Calculated properties

We ran r²SCAN on In$_3$BAs$_4$ (space group Pmm2) and found that its lowest optical phonon frequency at Γ (imaginary shown as negative) is 45.99 cm⁻¹. We ran r²SCAN on Ag2In (space group Cmcm) (+1.5% biaxial strain in the (001) plane) (remark: doubtful) and found that its total energy per atom referenced to zero strain is 3.023 meV per atom. We ran PBEsol on Sc$_3$GaO (space group Pm$\bar{3}$m) (with the lattice vectors of Sc$_3$AlO) and found that its DOS within ~0.2 eV of E$_F$ is 0.607 states/eV per atom. We ran HSE06 on Fe$_2$BiSbO$_8$ (space group Immm) (uniaxial [100] strain of +2.4%, laterally clamped) and found that its lowest optical phonon frequency at Γ (imaginary shown as negative) is 84.20 cm⁻¹. We ran LDA on 1T-TaSe$_2$ (ε_[1$\bar{1}$00] = -2%, uniaxial) and found that its DOS within ~0.2 eV of E$_F$ is 0.461 states/eV per atom, its Fermi-surface average of v$_F$ is 6.115 10⁵ m/s, its total energy per atom referenced to zero strain is 3.983 meV per atom and its σ$_{uniaxial}$ (tensile > 0) is -3.084 GPa. When CsScS$_2$ (space group P6$_3$/mmc) (pressure: 6 GPa) is calculated with LDA, the average volume per atom is 22.0 Å³/atom. We ran PBEsol on Cd$_2$SnZn$_2$Te$_5$ (space group Imm2) and found that its E$_{form}$ is -0.27 eV atom⁻¹. We ran HSE06 on FeCl$_4$ (space group Cmmm) and found that its highest spin moment of any atom is 2.235 μ_B. We ran HISS+SOC on HfSb2 (space group P4/nmm) (+6.75% shear strain between [110] and [001]) and found that its DOS within ~0.2 eV of E$_F$ is 0.265 states/eV per atom, its total energy per atom referenced to zero strain is 10.12 meV per atom and its τ is 2.209 GPa. We ran HSE06 on Sc2PdAu3 (space group P4mm) and found that its DOS within ~0.4 eV of E$_F$ is 0.364 states/eV per atom. We ran HSE06+BSE on KTlI$_2$ (space group R3m) (with the lattice vectors of RbTlI$_2$) and found that its n$_{BSE}$(589 nm) is 2.284. We ran MACE-MPA-0+D3(BJ) (machine-learned potential) on KLi2Sb (space group R-3m) and found that its Hill-averaged shear modulus G$_H$ is 15.49 GPa, its Young's modulus (Voigt–Reuss–Hill average) is 37.34 GPa, its elastic stiffness coefficient c$_{11}$ is 78.07 GPa, its elastic stiffness coefficient c$_{12}$ is 17.04 GPa, its elastic stiffness coefficient c$_{13}$ is 3.81 GPa and its elastic stiffness coefficient c$_{33}$ is 22.56 GPa. When BaTiMnAs$_2$O (space group Pmmm) is calculated with BEEF-vdW (remark: doubtful: it includes the strain energy of another functional's geometry), the E$_{form}$ is -1.30 eV atom⁻¹. We ran PBEsol on MgY$_2$SiO$_6$ (space group R$\bar{3}$) and found that its E$_{form}$ is -3.29 eV atom⁻¹. When Sc2TiNb3Mo3Ga3 (space group Cmm2) is calculated with PET-OMAD-S (machine-learned potential), the average volume per atom is 16.6 Å³/atom. We ran PBEsol+DMFT on L10 NiFe (space group P4/mmm) (+1% biaxial strain parallel to (110)) and found that its largest screened d-shell local moment in the paramagnetic phase is 2.240 μ_B and its instantaneous d-shell moment (maximum over sites) is 2.590 μ_B. When Ni2CuZn5 (space group I4/mmm) is calculated with LDA, the E$_{form}$ is -0.18 eV atom⁻¹. We ran PBEsol on HgV$_2$O$_6$ (space group C2/m) and found that its average volume per atom is 14.1 Å³/atom. Measurements on HgV2O6 (Pbca) find a volume of 11.81 Å³/atom (diffraction). We ran HSE06 on Fe$_3$N$_2$ (space group I4/mmm) (remark: not the ground state) and found that its computed band gap E$_g$ is 0.00 eV. When CsRbAu$_2$O$_4$ (space group Amm2) is calculated with optPBE-vdW (remark: without LO-TO splitting), the highest phonon wavenumber at q = 0 (without LO–TO splitting) is 561 cm⁻¹. We ran PBEsol on ZnInGa (space group P4/nmm) and found that its bulk modulus B is 53 GPa. When zinc-blende AlP (space group F-43m) (+2% uniaxial strain along [110], other dimensions held) is calculated with PBEsol, the total energy per atom referenced to zero strain is 3.916 meV per atom and the σ$_{uniaxial}$ (tensile > 0) is 3.015 GPa. We ran MACE-MPA-0 (machine-learned potential) on Co$_4$HfNbSi$_4$ (space group Cmmm) and found that its Hill-averaged shear modulus G$_H$ is 106.3 GPa, its Young's modulus (Voigt–Reuss–Hill average) is 272.0 GPa, its isotropic Poisson ratio (VRH) is 0.280, its polycrystalline longitudinal elastic wave velocity v$_l$ is 6.628 km/s, its polycrystalline transverse sound velocity is 3.666 km/s and its Debye characteristic temperature from elastic data is 517.1 K. We ran HSE06+D3(BJ) on ordered GaTe$_{0.75}$Se$_{0.25}$ (space group Pm) (applied [100]–[010] shear of +4.5%) and found that its computed minimum direct band gap is 1.034 eV, its total energy per atom referenced to zero strain is 5.847 meV per atom and its τ is 1.509 GPa. When Ti$_3$Pt$_2$NiGa$_3$ (space group P$\bar{6}$2m) is calculated with PET-OMat-S (machine-learned potential), the average volume per atom is 15.2 Å³/atom. We ran PBEsol on ZrTiBSe (space group P$\bar{6}$m2) and found that its DOS within ~0.2 eV of E$_F$ is 0.515 states/eV per atom, its Hill-averaged shear modulus G$_H$ is 101.9 GPa, its Young's modulus (Voigt–Reuss–Hill average) is 248.0 GPa, its elastic stiffness coefficient c$_{11}$ is 250.7 GPa, its elastic stiffness coefficient c$_{12}$ is 83.65 GPa and its elastic stiffness coefficient c$_{13}$ is 91.21 GPa. When CuAlS$_2$ (space group P$\bar{4}$m2) (pressure: 3 GPa) is calculated with r²SCAN, the cell length a is 3.672 Å, the c lattice constant is 5.257 Å, the ρ$_{calc}$ is 3.622 g/cm^3, the avg. NN distance r$_{NN}$ is 2.255 Å, the shortest Cu–neighbor distance in the first coordination shell is 2.264 Å and the distance from Cu to its farthest first-shell neighbor is 2.264 Å. As measured, CuAlS2 (chalcopyrite, I-42d) at ambient pressure has a density of 3.47 g/cm³. We ran PET-OMAD-S (machine-learned potential) on Ba$_3$BiO (space group Pm$\bar{3}$m) and found that its average volume per atom is 31.3 Å³/atom. We ran OFR2 on HfW2N3 (space group R32) and found that its average volume per atom is 10.6 Å³/atom. We ran PBEsol on SrAgP (space group P-6m2) (remark: doubtful) and found that its c-axis ρ$_e$-ph at 300 K is 129.7 uOhm cm, its electron-phonon coupling parameter is 0.254 and its electronic mean free path at T = 300 K is 6.801 nm. We ran r²SCAN on BaLaCu$_2$Ge$_2$ (space group P$\bar{3}$m1) and found that its ρ$_{calc}$ is 6.311 g/cm^3, its avg. NN distance r$_{NN}$ is 2.765 Å, its cell length a is 4.271 Å, its c lattice constant is 9.137 Å and its ⟨d$_{NN}$⟩ (La site, 12-fold coordination) is 3.231 Å. We ran r²SCAN on LaIrBiO$_6$ (space group P312) and found that its average volume per atom is 14.7 Å³/atom.